We ran r2SCAN+SOC on NbIr7 intermetallic [Fm-3m] and found that its formation energy per atom is -0.28 eV atom⁻¹.

When LaPt4Al3 intermetallic [R-3m] is calculated with r2SCAN-L (remark: doubtful: it includes the strain energy of another functional's geometry), the formation energy per atom is -1.10 eV atom⁻¹.

We ran SCAN on Fr2K6Te3Se [Fmm2] (remark: doubtful: it includes the strain energy of another functional's geometry) and found that its formation energy per atom is -1.14 eV atom⁻¹.

When La3AgN3 (lanthanum silver nitride) [P4/mmm] is calculated with r²SCAN, the formation energy per atom is -1.21 eV atom⁻¹.

When CaPd2As3P [Imm2] is calculated with PET-MAD-S 1.6 (machine-learned potential), the formation energy per atom is -0.43 eV atom⁻¹.

When SrCaAu2Al2 intermetallic [P-3m1] is calculated with PBEsol, the formation energy per atom is -0.61 eV atom⁻¹.

We ran PBEsol on ZrSiC2 [P63mc] and found that its formation energy per atom is 0.00 eV atom⁻¹.

We ran LDA on PdNiCuSi (palladium nickel copper silicide) [I-4m2] and found that its formation energy per atom is -0.40 eV atom⁻¹.

When AuCu4Sb (gold copper antimonide) [F-43m] is calculated with LDA, the formation energy per atom is 0.05 eV atom⁻¹.

When Ti2Pd2GeSi [R3m] is calculated with TM (remark: doubtful: it includes the strain energy of another functional's geometry), the formation energy per atom is -0.60 eV atom⁻¹.

When K2Ca2BiAs (potassium calcium bismuth arsenide) [P4mm] is calculated with r²SCAN, the formation energy per atom is -0.95 eV atom⁻¹.

We ran GAM on In2SnTe (indium tin telluride) [I-42d] and found that its formation energy per atom is -0.06 eV atom⁻¹.

When CaC2N2SeS [P-1] is calculated with HSE06, the formation energy per atom is -0.36 eV atom⁻¹.

We ran mBEEF on ZrCu2Zn [Fm-3m] and found that its formation energy per atom is -0.28 eV atom⁻¹.

When MoNi3Zn2 intermetallic [P4/mmm] is calculated with r²SCAN, the formation energy per atom is -0.16 eV atom⁻¹.

We ran LDA on MgYPt2 [Fm-3m] and found that its formation energy per atom is -1.00 eV atom⁻¹.

When EuGe2-type CaSi2 [P-3m1] is calculated with PBEsol, the formation energy per atom is -0.41 eV atom⁻¹. Measurements on CaSi2 (R-3m) find a formation enthalpy of -113 kJ/mol (give or take 0.017, at 298 K, from vapour pressures by Knudsen effusion).

When In3P2As [P3m1] is calculated with PBEsol+SOC (remark: doubtful: it includes the strain energy of another functional's geometry), the formation energy per atom is -0.19 eV atom⁻¹.

When LuSi (lutetium silicide) [Cmcm] is calculated with optB88-vdW, the formation energy per atom is -0.77 eV atom⁻¹.

We ran HSE06 on Sr2GaAuN (strontium gallium gold nitride) [P4/mmm] (remark: doubtful: it includes the strain energy of another functional's geometry) and found that its formation energy per atom is -0.41 eV atom⁻¹.

When TiMo3C2N2 [I4/mmm] is calculated with r2SCAN-L (remark: doubtful: it includes the strain energy of another functional's geometry), the formation energy per atom is -0.44 eV atom⁻¹.

When BaSr3Cl8 (barium strontium chloride) [Pm-3m] is calculated with revTPSS (remark: doubtful: it includes the strain energy of another functional's geometry), the formation energy per atom is -2.60 eV atom⁻¹.

We ran PET-MAD-S 1.6 (machine-learned potential) on BaScSiF [P4/nmm] and found that its formation energy per atom is -1.95 eV atom⁻¹.

When Lu2In2GaN5 [R-3m] is calculated with r²SCAN, the formation energy per atom is -0.79 eV atom⁻¹.